DFT results

tetragonal BaSrTi₂O₆ in P4/mmm; PBE; Γ-point frequency of the computational cell's topmost phonon branch 721.1 cm-1
(010)-oriented Pt2Mo-type VNi₂ surface, 5.3 Å film; PW91 (remark: doubtful: it includes the strain energy of another functional's geometry); surface energy γ 3.10 J/m2
tetragonal Li₆O₂ClBr in P4/mmm, neutral oxygen vacancy (VO), 30-atom cell, from the pure elements; PBE; formation energy 6.55 eV
(010)-oriented monoclinic In₂GaAl₃P₃As₃ surface in Cm, 6.1 Å film; HSE06; calculated bandgap 1.19 eV
(112̄0)-oriented rhombohedral ordered ZnSe₀.₈Te₀.₂ surface in R3m, 6.0 Å film; PBEsol; IP 5.61 eV
roquesite (CuInS₂), (110) slab, 3.9 Å film; PBE; conduction band minimum below the vacuum level 4.06 eV [expt.: CuInS2 (chalcopyrite, I-42d): electron affinity = 4.04 eV]
orthorhombic Ca₂CdGe in Fmmm; PBEsol; average DOS within approximately ±0.4 eV of the Fermi level 0.403 states/eV per atom
(112̄0)-oriented rhombohedral PbSnSSe surface in R3m, 10.7 Å film; PET-OMAD-S (machine-learned potential); surface energy γ 0.46 J/m2
(100)-oriented orthorhombic Ag₂GeS₃ surface in Cmc2₁, 5.8 Å film; PBEsol; surface energy γ 0.21 J/m2
orthorhombic Sr₃CaHF₇ in Amm2, neutral fluorine vacancy (VF) (site 2 of 5), 24-atom cell; PW91; total spin magnetic moment of the cell 1 μ_B; largest on-site spin moment 0.032 μ_B
(101̄0)-oriented hexagonal MoGe surface in P6/mmm, 6.2 Å film; LDA; average DOS within approximately ±0.2 eV of the Fermi level 0.795 states/eV per atom
tetragonal NaBiSO in I4₁md; PBE; V/N 19.7 Å³/atom
(101̄0)-oriented hexagonal Zn₃SSe₂ surface in P6₃mc, 6.9 Å film; PBE; conduction band minimum below the vacuum level 3.84 eV
GeSiO4 in P21, (100) surface, 8.8 Å film; PBE; average nearest-neighbour interatomic distance 1.637 angstrom; film thickness measured between the outermost atomic centers 6.989 angstrom; minimum nearest-neighbour distance 1.577 angstrom
tetragonal Ba₃SrAg₈As₈ in I4/mmm; PET-OMAD-S (machine-learned potential); E_form -0.48 eV atom⁻¹
rucklidgeite (PbBi₂Te₄) in R3̄m, sheet, 1 layer; r2SCAN+rVV10; IP 5.64 eV
In3GaP2As2 in Cm, (010) surface, 10.4 Å film; MS2; IP 5.22 eV
cubic Co₃Fe in Pm3̄m; r²SCAN (remark: doubtful: it includes the strain energy of another functional's geometry); E_form -0.04 eV atom⁻¹
monoclinic AgCu₂Al₃O₆ in C2/m; PBEsol; V/N 10.3 Å³/atom
Ni5Ag2 in C2/m, (100) surface, 5.1 Å film; PBE; average nearest-neighbour interatomic distance 2.458 angstrom; film thickness measured between the outermost atomic centers 3.692 angstrom; minimum nearest-neighbour distance 2.363 angstrom
(100)-oriented orthorhombic TiVSi₂ surface in Immm, 6.8 Å film; r²SCAN; average DOS within approximately ±0.2 eV of the Fermi level 0.730 states/eV per atom
(112̄0)-oriented hexagonal HfWN₂ surface in P6̄m2, 5.8 Å film; PBEsol; WF 4.17 eV
trigonal Hg₃Zn₃S₄Se₂ in P3m1, bromine-on-selenium substitution (BrSe) (next to 4 Hg), 1 in 6; PET-MAD-S 1.6 (machine-learned potential); substitutional energy -0.42 eV
monoclinic CoAl₂ in P2/m; MACE-MPA-0 (machine-learned potential); Hill-averaged shear modulus G_H 55.00 GPa; E_VRH 146.0 GPa
tetragonal LiMg₆MnO₈ in P4/mmm, neutral oxygen vacancy (VO) (next to 4 Mg and 2 Mn), 32-atom cell, from the pure elements; PBEsol; formation energy 4.99 eV
(110)-oriented cubic GaN surface, 6.4 Å film; r²SCAN; IP 6.01 eV [expt.: GaN (P63mc): ionisation energy = 7.5 eV (p-type; sum of electron affinity and band gap)]
(100)-oriented monoclinic YSc₂In₂N₅ surface in C2/m, 14.0 Å film; PBE; WF 4.74 eV
trigonal ordered Mg₀.₂₅Zn₀.₇₅O in P3m1; HSE03; calculated largest gap near E_F 2.557 eV; calculated HOMO-LUMO gap 2.557 eV [expt.: Mg0.25Zn0.75O (alloy, wurtzite, P63mc): band gap = 3.8 eV (film, 300 K, optical absorption)]
orthorhombic ordered Hf₀.₅Zr₀.₅N in Pmmn; PET-OMAD-S (machine-learned potential); Hill-averaged shear modulus G_H 148.3 GPa; E_VRH 367.6 GPa
(010)-oriented orthorhombic HfTiVN₃ surface in Imm2, 8.7 Å film; r²SCAN; average DOS within approximately ±0.2 eV of the Fermi level 0.367 states/eV per atom; DOS spin polarization near E_F -20.20 %
orthorhombic LiIr₃ in Imm2, palladium-on-iridium substitution (PdIr) (next to 8 Ir and 4 Li), 6.67% Pd; PBEsol; unit cell dimension a 2.667 angstrom; lattice constant b 8.678 angstrom; c lattice constant 4.659 angstrom; mean distance between the dopant and its 12 nearest neighbours 2.675 angstrom; ΔV/V (per-atom volumes) 0.054 %
(110)-oriented cubic HfOs surface in Pm3̄m, 11.4 Å film; PBE; average DOS within approximately ±0.2 eV of the Fermi level 0.611 states/eV per atom